We ran DFT (PBEsol) on 10H-ZnS (P63mc) and found that its calculated E$_{g}$^dir is 2.099 eV. Experiment gives ZnS (β, zincblende, F-43m) a band gap of 3.84 eV.

When O$_{8}$Si$_{3}$Zr (#5) is calculated with optB88-vdW (remark: doubtful), the direction-averaged hole mass m$_{h}$ (harmonic mean) is 3.972 m_0.

When NaFe4BiO8 (R3m) is calculated with LAK (remark: not the ground state), the maximum spin magnetic moment on a single atom is 4.129 Bohr magnetons.

When Y$_{2}$O$_{3}$ (yttrium oxide) (#167) ((0001) biaxial strain, ε = +1.5%) is calculated with GLLB-SC, the CBM effective mass is 0.50 m_0.

When a two-dimensional (2D) nanosheet of gold aluminum selenide (AuAlSe$_{2}$) is calculated with PBE0@PBE, the calculated energy band gap is 2.0 eV.

We ran DFT (PBEsol) on CaMg2As2 (P-3m1) (+0.8% biaxial strain in the (0001) plane) and found that its atomic volume is 23 Å³ per atom. Measurements on unstrained CaMg2As2 (P-3m1) find a volume of 23.26 Å³/atom (diffraction).

We ran PET-MAD-S 1.6 (machine-learned potential) on LiOsO$_{3}$ (lithium osmate) (#167) ((10$\bar{1}$0) biaxial strain, ε = +1.5%) and found that its atomic volume is 10 Å³ per atom.

We ran PBE+D3(BJ) on indium aluminum telluride (InAlTe$_{3}$) (#194) (under 2 GPa pressure) and found that its atomic volume is 30 Å³ per atom.